indium gallium selenide InGaSe3 (P63/mmc, hexagonal) by PBE (remark: doubtful: it includes the strain energy of another functional's geometry) -> E_f -0.4 eV atom⁻¹
Pt2NCl (P-4m2) by PET-OMAD-S (machine-learned potential) -> E_f 0.3 eV atom⁻¹
alpha-cesium lead triiodide by SevenNet-0 (machine-learned potential) -> E_f -1.1 eV atom⁻¹ [lab value: CsPbI3 (Pnma): formation enthalpy = -538.9 kJ/mol, or -1.117 eV/atom (solution calorimetry in DMSO)]
ordered In0.5Ga0.5Se (I222, orthorhombic) by r2SCAN (remark: doubtful: it includes the strain energy of another functional's geometry) -> E_f -0.5 eV atom⁻¹